Ti6MoCo5 (Immm) (gap: HSE06, wavelength: 193, period: 100, width: 30, height: 150) was studied in Meep, on r²SCAN, where its wire-grid extinction ratio at 193 nm equals 12.1 dB and its wire-grid transmittance at 193 nm equals 30 %.
Within a photodiode's simulation (drift-diffusion from r²SCAN+rVV10 and HSE06, with an input set by hand), cubic GeSi7 (P-43m, #215) (wavelength: 580, thickness: 600, diameter: 10, bias: 0.5, gap: HSE06, bands: semilocal, shift: 0.19) (remark: with an input set by hand) is found to have a photodiode bandwidth of 103.66 GHz, a quantum efficiency at 580 nm of 14 %, a bandwidth-efficiency product of 14.87 GHz and a saturation current density of 16993.0 A/cm².
Within r²SCAN, rhombohedral La3YTi4O14 (R-3m, #166) is found to have a formation energy of -3.59 eV/atom.
Within r²SCAN, tetragonal ThOs4B4 (P4_2/n, #86) is found to have a net magnetic moment of 0.00 μB/atom.
TiWB2 (Amm2) (elements: Ti and W) was studied in r²SCAN, where its energy of the cheapest swap of Ti and W equals 0.37 eV.
monoclinic ZnBe2S3 (Cc, #9) was studied in HSE06 with spin-orbit coupling where it matters, averaged at 300 K, over all directions, where its mean hole mass in HSE06 equals 0.79 mₑ.
Li2NiMn(PO4)2 (P21/m) was studied in HSE06 (remark: with a line 92% as strong at 959 cm⁻¹), where its strongest infrared line in HSE06 equals 1041 cm⁻¹.
tetragonal ThOTe (P4/nmm, #129) was studied in HSE06, where its calculated band gap equals 1.42 eV. In experiments on it, the optical gap is 1.45 eV (at an unstated temperature, by optical absorption, on a single crystal).
Within r²SCAN, orthorhombic Sc5Ru (Cmmm, #65) is found to have a root-mean-square Fermi velocity of 2.10 10⁵ m/s, a plasma frequency along a of 2.07 eV, a plasma frequency along b of 1.58 eV and a plasma frequency along c of 2.26 eV.
The (20-1) surface of Nb2VC3 (C2/m) was studied in r²SCAN, where its work function equals 3.79 eV.
Zn2Si2As3P (C2) was studied in r²SCAN+rVV10, where its lattice thermal conductivity in its best direction at 300 K by the Boltzmann equation in r2SCAN equals 22.82 W/(m K).
Within r²SCAN, spinel MgSc2Se4 (Fd-3m) is found to have an electronic permittivity by r2SCAN of 6.61.
cubic ZnMnFe4O8 (F-43m, #216) was studied in r²SCAN+U (remark: without LO-TO splitting), where its highest zone-center phonon frequency equals 648 cm-1.
monoclinic CuMg2InSe4 (Cm, #8) was studied in HSE06, where its calculated least direct gap equals 1.04 eV.
orthorhombic GdCo3Si2 (Imma, #74) was studied in r²SCAN, where its density equals 8.05 g/cm³, its energy above competing phases equals 31 meV/atom, its cohesive energy equals 5.16 eV/atom and its states at Fermi level equals 0.25 per eV per atom.
C49 TiSi2 (Cmcm) was studied in linear response in r²SCAN, where its electron-phonon coupling λ in r2SCAN, with any correction for spin-orbit coupling equals 0.20.